Task: estimate the DFT (PBEsol) result for β-MoGe2 (space group I4/mmm) (-1.5% uniaxial strain along [100]).
Answer: density of states within about 0.2 eV of the Fermi energy 0.249 states/eV per atom, mean carrier speed at the Fermi energy 4.041 10⁵ m/s, strain energy 3.104 meV/atom and axial stress under uniaxial loading (tensile positive) -4.329 GPa

Task: estimate the DFT (r2SCAN) result for rhombohedral V3Mo2 (space group R-3m) (+3% uniaxial strain parallel to [11-20]).
Answer: mean transverse strain ε_trans -1.205 %

Q: What does hybrid DFT (HSE06) give for cubic Hf2CrMn (space group Fm-3m) (-3% uniaxial strain parallel to [111])?
A: The net magnetic moment μ is 0.72 μ_B/atom.

Q: What does BEEF-vdW give for trigonal TiMo3S6Te2 (space group P3m1) ((0001) biaxial strain, ε = -0.8%)?
A: The cell volume per atom is 20.9 A^3/atom.

Task: estimate the DFT (PBEsol) result for Bi2InO4F (space group C2/m) (+1.6% biaxial strain in the (001) plane).
Answer: cell volume per atom 14.1 A^3/atom

Task: estimate the DFT (r2SCAN) result for rhombohedral CaPdAlGe (space group R3m).
Answer: cell volume per atom 20.9 A^3/atom

Task: estimate the hybrid DFT (HSE06) result for Al6Si5 (space group R-3c).
Answer: conduction-band effective mass 0.27 m0

Q: What does DFT (PBEsol) give for hexagonal U3Ru2NiAl3 (space group P-62m)?
A: The lowest ω_opt(Γ) (< 0 if imaginary) is 59.92 1/cm.

Q: What does HISS give for triclinic C10H12N4O5Te (space group P1) (remark: doubtful)?
A: The conduction-band effective mass is 3.00 m0.

Task: estimate the sX-LDA result for monoclinic ordered BiGaTe1.5S1.5 (space group Pm) (with the lattice vectors of Bi2In2Te3S3).
Answer: calculated VBM–CBM gap 0.39 eV

Task: estimate the r²SCAN+rVV10 result for portlandite CaH2O2.
Answer: heat of formation -2.05 eV per atom
When it is measured, the formation enthalpy is -2.042 eV/atom (CdI2 type, 298 K).

Q: What does DFT (r2SCAN) give for trigonal ordered Pb2HgS2.5Se0.5 (space group P3m1) (with the lattice vectors of Cd4Hg2S5Se)?
A: The density of states within about 0.4 eV of the Fermi energy is 0.152 states/eV per atom.

Q: What does PET-OMAD-S+D3(BJ) (machine-learned potential) give for monoclinic Cd6S2SeTe3 (space group Cm)?
A: The B_0 is 52 GPa.

Task: estimate the DFT (PBEsol) result for 36H-silicon carbide (applied [0001]–[11-20] shear of +4.5%) (remark: doubtful: the result may have an error that comes from the set-up or the analysis).
Answer: harmonic mean of the directional hole effective masses 1.091 m0
In the lab, unstrained SiC (α, P63mc) shows a hole mass of 1 m_e (weighted average).

Q: What does DFT (r2SCAN) give for tetragonal Ta5Fe (space group P4/mmm)?
A: The isotropic aggregate V_S is 2.074 km/s and the θ_D from elastic constants is 270.4 K.

Task: estimate the DFT (PBEsol) result for orthorhombic CaCdTi4O8 (space group Amm2).
Answer: heat of formation -2.75 eV per atom

Task: estimate the AM05 result for orthorhombic ZnAg2SnS4 (space group I222).
Answer: cell volume per atom 21.8 A^3/atom

Q: What does DFT (PBEsol) give for orthorhombic aluminum selenide (Al2Se3) (space group Pna2_1) (at p = 6 GPa)?
A: The cell volume per atom is 19.8 A^3/atom.
In the lab, Al2Se3 (Cc) at ambient pressure shows a volume of 24.63 Å³/atom (diffraction).

Q: What does DFT (PBEsol) give for Ti2AlC (space group R3m)?
A: The density of states within about 0.2 eV of the Fermi energy is 0.350 states/eV per atom and the mean carrier speed at the Fermi energy is 4.069 10⁵ m/s.

Q: What does TASK give for orthorhombic SnCl3Br (space group Pmn2_1)?
A: The calculated E_g^dir is 4.534 eV.

Q: What does DFT (r2SCAN) give for tetragonal ordered AlP0.2Sb0.8 (space group I-4) (at p = 1.5 GPa)?
A: The harmonic mean of the directional hole effective masses is 0.269 m0.

Task: estimate the hybrid DFT (HSE06) result for hexagonal ScBiIn2O6 (space group P-6m2).
Answer: cell volume per atom 14.0 A^3/atom

Q: What does PET-OMat-S (machine-learned potential) give for V4MnMo3 (space group Im-3m)?
A: The cell volume per atom is 13.9 A^3/atom.

Q: What does hybrid DFT (HSE06) give for In3AlN2P2 (space group Pmm2)?
A: The density of states within about 0.2 eV of the Fermi energy is 0.039 states/eV per atom.

Q: What does DSH give for CaMoO4 (space group I41/a) (at 16 GPa)?
A: The calculated VBM–CBM gap is 5.87 eV.
In experiments on CaMoO4 (tetragonal scheelite, I41/a) at ambient pressure, the band gap is 4.5 eV (single crystal, optical absorption).

Task: estimate the DFT-LDA result for triclinic C12H12N2Te2 (space group P-1).
Answer: conduction-band effective mass 1.14 m0

Q: What does hybrid DFT (HSE06) give for rhombohedral In3GaAl3P7 (space group R3m) ((0001) biaxial strain, ε = +2%)?
A: The cell volume per atom is 23.3 A^3/atom.

Task: estimate the MACE-MPA-0 (machine-learned potential) result for Sc3CuO (space group Cmcm).
Answer: B_0 98 GPa

Q: What does SevenNet-l3i5 (machine-learned potential) give for tetragonal CrPt6Tl (space group P4/mmm)?
A: The B_0 is 220 GPa.

Task: estimate the DFT (r2SCAN) result for orthorhombic ordered Hf0.5Ti0.5Cr2 (space group Pmma) (-4.5% uniaxial strain parallel to [100]).
Answer: a-axis lattice constant 4.692 Å, unit-cell edge length b 4.964 Å, c lattice constant 7.084 Å, volumetric mass density 8.744 g/cm3, mean distance to the closest neighbouring atom 2.527 Å and shortest Hf nearest-neighbour distance 2.809 Å

Task: estimate the DFT (PBEsol) result for chalcopyrite CdSnAs2 (space group I-42d) (-0.75% biaxial strain in the (110) plane).
Answer: strain energy 1.095 meV/atom and mean in-plane stress σ_∥ (positive = tensile) -0.757 GPa

Task: estimate the r²SCAN+rVV10 result for monoclinic InCrGaF6 (space group C2).
Answer: conduction-band effective mass 1.78 m0